Calculated properties

We ran HISS on Fe₃B in Pnma (+1% biaxial strain in the (010) plane) and found that its net spin moment is 1.94 μB/atom.
In experiments on unstrained Ni0.5Pt0.5 (alloy, Fm-3m), the saturation moment per atom is 0.22 μB (average moment per atom). We ran PBEsol+SOC on PtNi in Pmmn (+2% uniaxial strain along [001]) and found that its net spin moment is 0.47 μB/atom.